* Ta5Fe (P4/mmm), +2.4% biaxial strain in the (100) plane: PET-OMat-S (machine-learned potential) volume 17 Å³/atom
* cubic SnO2 (Pa-3): PET-MAD-S 1.6 (machine-learned potential) volume 11 Å³/atom; vs experiment: SnO2 (P42/mnm): volume = 11.91 Å³/atom (diffraction)
* NiMn (R-3m): r2SCAN meta-GGA volume 12 Å³/atom; vs experiment: NiMn (P4/mmm): volume = 11.89 Å³/atom (diffraction)
* HgF2 (Pnma): r2SCAN meta-GGA volume 13 Å³/atom; vs experiment: HgF2 (Fm-3m): volume = 14.17 Å³/atom (diffraction)
* ordered Ga1.5Al0.5O3 (R-3): GFN1-xTB (tight binding) volume 11 Å³/atom
* LaYO3 (P3m1), under biaxial strain of -0.75% in the (0001) plane: DFT (PBEsol) volume 15 Å³/atom
* Sc4As3S (Cmmm), under biaxial strain of +2% in the (001) plane: DFT-LDA volume 19 Å³/atom
* WTlOBr4 (C2/m): r2SCAN+rVV10 volume 26 Å³/atom
* Mo2VC2 (R-3m): r2SCAN+D3(BJ) volume 11 Å³/atom
* MgMoN2 (P63/mmc): AM05 volume 10 Å³/atom; vs experiment: volume = 9.68 Å³/atom (298 K, diffraction)
* GeIrF6 (R-3): SevenNet-l3i5 (machine-learned potential) volume 15 Å³/atom
* cubic KTaO3: PET-OMat-S (machine-learned potential) volume 13 Å³/atom; vs experiment: volume = 12.69 Å³/atom (298 K, diffraction)
* ordered InAs0.4Sb0.6 (Imm2): GAM volume 35 Å³/atom
* ZrCu2Ni2Ga (Imm2), under biaxial strain of +1% in the (001) plane: HSE12 volume 13 Å³/atom
* Ga5Al2P3Sb4 (R3m): DFT (PBEsol) volume 25 Å³/atom
* Pb4Be2S3Se3 (C2/m): r2SCAN meta-GGA volume 27 Å³/atom
* InGa3PSbAs2 (Pmm2): r2SCAN meta-GGA volume 25 Å³/atom
* TiRu2RhAl2 (Cmmm): r2SCAN+SOC volume 14 Å³/atom
* BiNbO4 (Cmc21): r2SCAN meta-GGA volume 14 Å³/atom; vs experiment: BiNbO4 (P-1): volume = 13.55 Å³/atom (diffraction)
* CuAsTe (Pnma): DFT (PBEsol) volume 24 Å³/atom
* GaAsO4 (I-4): PET-OMAD-S (machine-learned potential) volume 16 Å³/atom; vs experiment: GaAsO4 (P3121): volume = 13.63 Å³/atom (293 K, diffraction)
* Ti2Ir (I4/mcm): GAM volume 17 Å³/atom
* CoB (Pnma), under biaxial strain of +3% in the (010) plane: DFT (PBEsol) volume 8 Å³/atom; vs experiment: unstrained CoB (Pnma): volume = 7.86 Å³/atom (diffraction)
* Fe2CoGe (P4/mmm), under biaxial strain of +0.5% in the (100) plane: DFT (PBEsol) volume 11 Å³/atom